Calculated properties

Q: What does GGA-PBEsol give for NaAuF<sub>4</sub> (space group I4/mcm) (-1% biaxial strain in the (110) plane)?
A: The volume is 13.6 Å³ per atom.
In experiments on unstrained NaAuF4 (I4/mcm), the volume is 13.90 Å³/atom (diffraction).

Task: estimate the GGA-PBEsol result for IrTe2 (space group Pa-3).
Answer: volume 22.4 Å³ per atom
Experimentally, IrTe2 (C2) has a volume of 23.77 Å³/atom (100 K, diffraction).

Task: estimate the GFN1-xTB (tight binding) result for ordered Sn<sub>0.25</sub>Ge<sub>0.125</sub>Si<sub>0.625</sub> (space group Pm) (+1.5% biaxial strain in the (100) plane).
Answer: volume 24.7 Å³ per atom

Q: What does r2SCAN meta-GGA give for YSbSe<sub>4</sub> (space group Cmc2<sub>1</sub>) (at 1.5 GPa)?
A: The volume is 27.0 Å³ per atom.

Q: What does GGA-PBE give for InSbTe<sub>3</sub> (space group Immm) (at 2 GPa)?
A: The volume is 30.6 Å³ per atom.

Task: estimate the SCAN result for anatase-type ZrO2 (space group I41/amd) (+3% biaxial strain in the (001) plane).
Answer: volume 14.7 Å³ per atom
In the lab, unstrained ZrO2 (P21/c) shows a volume of 11.70 Å³/atom (diffraction).

Task: estimate the GGA-PBE result for InGa<sub>3</sub>Al<sub>2</sub>P<sub>6</sub> (space group Pm) (+1.5% uniaxial strain along [010]).
Answer: volume 21.9 Å³ per atom

Task: estimate the r2SCAN meta-GGA result for Na<sub>2</sub>TaNbO<sub>6</sub> (space group R3) (+1.5% biaxial strain in the (0001) plane).
Answer: volume 13.1 Å³ per atom